Comparing methods with experiment: volume

### KNa3WO5 (C2/m)
| source | value | notes |
|---|---|---|
| r²SCAN | 14.62 Å³/atom | calculated |
| GGA-PBE | 15.3 Å³/atom | calculated |
| r2SCANh | 14.53 Å³/atom | calculated |
| lab | 15.13 Å³/atom | diffraction |

### Li2CdSiO4 (Pnma)
| source | value | notes |
|---|---|---|
| r²SCAN | 11.02 Å³/atom | calculated |
| lab | 11.11 Å³/atom | diffraction |

### C10H5Cl4NS2 (P21)
| source | value | notes |
|---|---|---|
| r2SCAN+rVV10 | 14.35 Å³/atom | calculated |
| lab | 15.28 Å³/atom | 303 K, diffraction |

### In2O(PO4) (P-1)
| source | value | notes |
|---|---|---|
| LDA | 12.1 Å³/atom | calculated |
| GGA-PBEsol | 12.54 Å³/atom | calculated |
| r²SCAN | 12.54 Å³/atom | calculated |
| lab | 12.28 Å³/atom | diffraction |

### C4H8AgNO3S2 (P21/c)
| source | value | notes |
|---|---|---|
| r2SCAN+rVV10 | 10.86 Å³/atom | calculated |
| lab | 11.59 Å³/atom | 296 K, diffraction |

### EuAu2In4 (Pnma)
| source | value | notes |
|---|---|---|
| r²SCAN | 23.35 Å³/atom | calculated |
| lab | 23.12 Å³/atom | 293 K, diffraction |

### AgAu2F8 (P21/c)
| source | value | notes |
|---|---|---|
| r²SCAN | 14.42 Å³/atom | calculated |
| lab | 14.38 Å³/atom | diffraction |

### La6Mg23P (Fm-3m)
| source | value | notes |
|---|---|---|
| r²SCAN | 25.97 Å³/atom | calculated |
| lab | 26.12 Å³/atom | 298 K, diffraction |

### C6H8KN5O2 (C2/c)
| source | value | notes |
|---|---|---|
| r2SCAN+rVV10 | 10.57 Å³/atom | calculated |
| lab | 11.26 Å³/atom | 298 K, diffraction |

### C6H8ClNO (P21/c)
| source | value | notes |
|---|---|---|
| r2SCAN+rVV10 | 9.49 Å³/atom | calculated |
| lab | 9.85 Å³/atom | 173 K, diffraction |
| lab | 9.97 Å³/atom | 173 K, diffraction |

### Ag4(SeO4)I2 (Pna21)
| source | value | notes |
|---|---|---|
| r²SCAN | 20.01 Å³/atom | calculated |
| lab | 19.81 Å³/atom | diffraction |

### C8H8N2O3 (P-1)
| source | value | notes |
|---|---|---|
| r2SCAN+rVV10 | 9.07 Å³/atom | calculated |
| lab | 9.53 Å³/atom | 130 K, diffraction |

### CuSnF6 (R-3)
| source | value | notes |
|---|---|---|
| GGA-PBE | 14.48 Å³/atom | calculated |
| revPBE | 14.63 Å³/atom | calculated |
| GGA-PBEsol | 13.4 Å³/atom | calculated |
| lab | 13.12 Å³/atom | diffraction |

### C8H7CuO2S (Pc)
| source | value | notes |
|---|---|---|
| r2SCAN+rVV10 | 9.87 Å³/atom | calculated |
| lab | 10.53 Å³/atom | 293 K, diffraction |

### BaCo3V2O8(OH)2 (R-3m)
| source | value | notes |
|---|---|---|
| r2SCAN+U | 11.82 Å³/atom | calculated |
| lab | 11.82 Å³/atom | 298 K, diffraction |

### YMn4Cu3O12 (Im-3)
| source | value | notes |
|---|---|---|
| PBE+U | 10.2 Å³/atom | calculated |
| lab | 9.54 Å³/atom | diffraction |
| lab | 9.63 Å³/atom | diffraction |